Simulation summary

* LaNi2GeSb (No. 129): r2SCAN density 8.05 g/cm³, energy above competing phases 10 meV/atom, cohesive energy 4.68 eV/atom, states at Fermi level 0.45 per eV per atom
* Sc2Ir5AlB2 (No. 127): r2SCAN volume 13.2 Å³ per atom
* RbAlI3 (P21/c), (11-3) surface: r2SCAN+rVV10 surface energy 0.16 J/m²
* Co7Ge (No. 25), neon interstitial: r2SCAN (remark: with the framework broken) binding energy of one added Ne atom -7.23 eV
* NaBa4B10O18ClF2 (No. 14): r2SCAN electronic permittivity by r2SCAN 2.73
* CuCd2GaSe4 (I-42m): r2SCAN energy of the cheapest swap of two unlike atoms 0.12 eV
* BaEr2CoO5 (No. 71): r2SCAN+U (remark: 4f moments left out) net moment 0.00 μB per atom
* CoGaSn (No. 216): r2SCAN net moment 0.00 μB per atom
* CaYBiSe4 (No. 10), start: r²SCAN: GW (G0W0 from r2SCAN) calculated band gap 2.17 eV
* fluorite-type strontium chloride: r2SCAN density 3.08 g/cm³, cohesive energy 4.32 eV/atom [experimental value: density 3.052 g/cm³ (fluorite, 300 K, X-ray density), cohesive energy 295.2 kcal/mol]
* Pd16B3 (No. 15), (001) slab: r2SCAN (remark: on the Pd8B side of (001), next to Pd) barrier to splitting adsorbed H2O in r2SCAN 0.93 eV, barrier to splitting gaseous H2O in r2SCAN 0.37 eV, energy of H2O's fragments side by side in r2SCAN -0.26 eV, transition-state energy for splitting H2O in r2SCAN 0.373 eV
* MgCrO4 (magnesium chromate) (No. 63): r2SCAN volume 12.1 Å³ per atom [experimental value: volume 11.78 Å³/atom (diffraction)]
* Ag2ZnGeSeS3 (No. 8): a search for surface states (r2SCAN+rVV10) (remark: may differ on a face or cut of like energy) calculated reach of empty surface states into the gap 0.00 eV, calculated reach of filled surface states into the gap 0.00 eV, calculated part of the gap that surface states fill 0.00 eV
* MgAgSb (I-4c2), (100) surface: r2SCAN (remark: may be polar) surface energy 0.63 J/m²
* Ir2Pd3 (No. 166), carbon interstitial: r2SCAN binding energy of one added C atom -1.11 eV, volume that one added C atom takes up 8.1 Å³, change of the cell's net moment with one C atom added 0.00 μB
* Zr4TaAl3 (No. 140), (411) slab: r2SCAN adsorption energy of whole H2 in r2SCAN -0.58 eV